Computed values

barium bromide (Ba$_{8}$Br$_{15}$) (space group Pm, monoclinic) by r²SCAN+rVV10 → maximum on-site magnetic moment 0.04 μB, volume magnetization μ$_{0M}$ 0.01 T
lead tantalum telluride (Pb$_{15}$TaTe$_{24}$) (space group P1, triclinic) by DFT-HSE06 → theoretical energy gap 0.5 eV
beta-tantalum (space group P4$_{2}$/mnm, tetragonal), (110) facet by DFT-r2SCAN → work function 4.2 eV; vs lab value: Ta (bcc, Im-3m): work function = 4.8 eV (single crystal, (110) face, thermionic emission)
intermetallic Y$_{3}$Tl (space group P6$_{3}$/mmc, hexagonal), (20-21) facet by DFT-r2SCAN → specific surface energy 0.9 J/m^2
nickel oxide (Ni$_{3}$O$_{4}$) (space group Fd-3m, cubic) by DFT-r2SCAN → total magnetic moment per atom 0.0 μB per atom
intermetallic ScPd$_{2}$Sn$_{2}$ (space group Pmmn, orthorhombic), (010) facet by DFT-r2SCAN → work function 4.1 eV
Mg2NF (space group I41/amd) by r²SCAN+U, scaled to measurement → photoluminescence (PL) emission energy of divalent manganese from r2SCAN with a Hubbard U correction 1.83 eV
Ru2Pt3 (space group I4/mmm), (103) surface by DFT-r2SCAN → specific surface energy 2.2 J/m^2
BaThO$_{3}$ (barium thorate) (space group Pm-3m, cubic) by DFT-r2SCAN → bulk modulus B 120 GPa
zinc-blende ZnO by a fit to the RPA's screening (on r²SCAN's bands) → inverse range of the dielectric screening 1.38 Å⁻¹
SnGeS$_{4}$ (space group I-4, tetragonal) by an optimally tuned hybrid with spin-orbit coupling → theoretical energy gap 3.6 eV
Fe2MnSi (space group Fm-3m) by DFT-r2SCAN → mean atomic volume 11 Å^3/atom; vs lab value: volume = 10.92 Å³/atom (diffraction)
thallium copper hafnium selenide (TlCuHfSe$_{3}$) (space group Cmcm, orthorhombic), neutral vacancy on the Se sublattice (V$_{\mathrm{Se}}$) by r²SCAN+rVV10 → ΔM$_{tot}$ per vacancy 0.00 μB
hafnium titanium ruthenium oxide (Hf$_{8}$Ti$_{15}$RuO$_{48}$) (space group P1, triclinic) by DFT-r2SCAN → ΔE$_{f}$ -3.4 eV per atom
sodium lithium niobium oxide (NaLi$_{3}$Nb$_{8}$O$_{22}$) (space group P1, triclinic) by r²SCANh → theoretical E$_{g}$ (direct) 4.36 eV, theoretical electronic band gap E$_{g}$ with SOC included 4.09 eV, ρ$_{calc}$ 4.61 g/cm³, decomposition energy ΔE$_{d}$ (compound minus competing phases) 36 meV atom⁻¹
intermetallic DyCuBi$_{2}$ (space group P4/nmm, tetragonal) by DFT-r2SCAN → ΔE$_{f}$ -0.5 eV per atom
CaCrO4 (space group I41/a) by DFT-r2SCAN → total magnetic moment per atom 0.0 μB per atom
YMg2Si2 (space group P-3m1), (0001) surface by DFT-r2SCAN → specific surface energy 0.8 J/m^2
erbium iridium silicide (ErIrSi) (space group Pnma, orthorhombic), (201) facet by DFT-r2SCAN → specific surface energy 1.7 J/m^2
BaSn2S3 (space group P21/m), interstitial F by r²SCAN+rVV10, against HSE06's band edges → donor ionization energy ΔE$_{D}$ from the conduction band edge 1.19 eV, acceptor ionization energy 0.66 eV, depth of the defect's deepest level from the nearer band edge 0.66 eV
intermetallic Ti$_{2}$Sn (space group P6$_{3}$/mmc, hexagonal) by DFT-PBEsol → G 64 GPa, Young's modulus 165 GPa
calcium palladium germanide (CaPd$_{4}$Ge$_{2}$) (space group P4$_{2}$/mnm, tetragonal) by DFT-r2SCAN → bulk modulus B 129 GPa
intermetallic Ca$_{2}$AuZn$_{5}$ (space group Cmcm, orthorhombic), (021) facet by DFT-r2SCAN → specific surface energy 0.9 J/m^2
scandium palladium telluride (Sc$_{7}$Pd$_{2}$Te$_{2}$) (space group Imm2, orthorhombic) by DFT-r2SCAN (remark: the magnetic order is undecided) → maximum on-site magnetic moment 0.09 μB, volume magnetization μ$_{0M}$ 0.03 T, spin polarization ratio at the Fermi energy (absolute value) 3 %, ferromagnetic stabilization energy relative to the lowest competing magnetic order 1 meV per magnetic atom
intermetallic Nb$_{3}$Mo$_{3}$Al$_{2}$ (space group R32, rhombohedral), (21-31) facet by DFT-r2SCAN → specific surface energy 2.5 J/m^2
cesium rubidium yttrium chloride (Cs$_{2}$RbYCl$_{6}$) (space group Fm-3m, cubic), (110) facet by DFT-r2SCAN → ionisation energy 6.9 eV
Zr$_{3}$GeO$_{8}$ (space group I-42m, tetragonal) by DFT-r2SCAN → ρ$_{calc}$ 5.96 g/cm³, decomposition energy ΔE$_{d}$ (compound minus competing phases) 2 meV atom⁻¹, cohesive energy per atom 6.89 eV per atom
La4Sb3 (space group I-43d) by r²SCAN+rVV10 → minimum anti-site pair energy 4.76 eV
zinc tantalum oxide (Zn$_{3}$Ta$_{2}$O$_{8}$) (space group C2/c, monoclinic), (110) facet by the study of adsorption in HSE06 (starting from r²SCAN's structures) → ΔE$_{ads}$(OH) at the HSE06 level 2.27 eV
titanium palladium mercury carbide (Ti$_{8}$Pd$_{30}$Hg$_{2}$C) (space group I4/mmm, tetragonal), without spin polarization by DFT-r2SCAN → ΔE$_{f}$ -0.5 eV per atom
intermetallic ZrPd$_{6}$Zn (space group P4/mmm, tetragonal) by DFT-r2SCAN → Wulff-averaged surface energy 1.66 J/m^2, relative area of the most exposed facet family in the Wulff construction 40 %, Wulff shape flatness 1.139, particle elongation (Gibbs–Wulff construction) 1, 5 nm particle formation energy -0.416 eV per atom
palladium silver antimonide (Pd$_{6}$Ag$_{3}$Sb) (space group C2/m, monoclinic) by DFT-r2SCAN → mean atomic volume 16 Å^3/atom